PBEsol gives CuY3N [Pm-3m] an E_form of -0.69 eV per atom.

MACE-MPA-0 (machine-learned potential) predicts that BaSr3Hf4O12 [P4/mmm] has an elastic constant C44 of 84.70 GPa, a Poisson's ratio (Voigt–Reuss–Hill average) of 0.249, a vL (polycrystal) of 6.234 km/s, a speed of sound (shear waves, polycrystal) of 3.606 km/s and a Debye characteristic temperature from elastic data of 490.3 K.

PBEsol on HSE06 bands+SOC predicts that RbAgS [P4/nmm] has an isotropically averaged electron mobility μe at room temperature of 90.24 cm2/V·s, a basal-plane electron mobility at room temperature of 92.46 cm2/V·s and a 300 K electron mobility along the crystallographic c-axis of 85.80 cm2/V·s.

HISS+SOC predicts that Li2TlSbO4 [I-42m] (in the Li2TlAsO4 lattice) has a computed Eg^dir of 3.493 eV.

HSE06 predicts that stannite Cu2HgGeTe4 [I-42m] has a computed band gap of 0.44 eV.

PET-MAD-S 1.6 (machine-learned potential) predicts that Rh4AlGaSi4 [C2/m] has an E_form of -0.68 eV per atom.

PBEsol gives ZrMoN [P4/nmm] (+0.5% [110] uniaxial strain) a density of states within about 0.2 eV of the Fermi energy of 0.426 states/eV per atom, an intraband plasma frequency ωp (isotropic average) of 5.184 eV, a product of resistivity and electron mean free path, averaged over directions of 11.48 10⁻¹⁶ Ω m², a strain-induced change in total energy of 0.479 meV/atom and a σ_uniaxial (tensile > 0) of 2.271 GPa.

PBE0+SOC predicts that Ag6N2O6SeS [R3] has a G_Hill of 11.35 GPa, a Hill-averaged Young's modulus of 30.30 GPa, a highest Γ-point phonon frequency of the simulation cell of 1047 cm-1, an E_mix (ref. Ag3NO3Se and Ag3NO3S, both R3c) of 2.473 meV/atom, a Poisson's ratio (Voigt–Reuss–Hill average) of 0.335 and a vL (polycrystal) of 2.758 km/s.

r²SCAN+D3(BJ)+SOC predicts that VO2 [P63/mmc] has a net magnetization of 0.28 Bohr magnetons per atom.

r²SCAN predicts that Ti2FeCoAl8 [I4/mmm] has a density of states within about 0.4 eV of the Fermi energy of 0.374 states/eV per atom, a spin polarization near the Fermi level of 14.65 %, a G_Hill of 68.05 GPa, a Hill-averaged Young's modulus of 172.6 GPa, an elastic constant C11 of 186.0 GPa and an elastic constant C12 of 103.2 GPa.

PBEsol predicts that LiNbO3-type LiTaO3 (pressurized to 15 GPa) (remark: doubtful) has a κph(300 K) perpendicular to the c axis of 9.388 W m⁻¹ K⁻¹. Experiment gives LiTaO3 (R3c) at ambient pressure a thermal conductivity of 4.2 W/(m K) (single crystal).

HSE06 predicts that monoclinic ZrO2 (pressurized to 5 GPa) has a computed band gap of 5.42 eV. When ZrO2 (P21/c) at ambient pressure is measured, the band gap is 5.5 eV.

r²SCAN+D3(BJ) gives GaVO4 [C2/m] (in the AlVO4 lattice) a computed Eg^dir of 2.744 eV.

r²SCAN+SOC gives MgHgZn2Se4 [P-4m2] (-4.5% (001) biaxial strain) a volume of 24.2 A^3/atom.

HSE06 gives Pt3Ag2Cu [P-3m1] a bulk modulus of 182 GPa.

HSE12s predicts that RuRh2Zn [P4/mmm] has a computed band gap of 0.00 eV.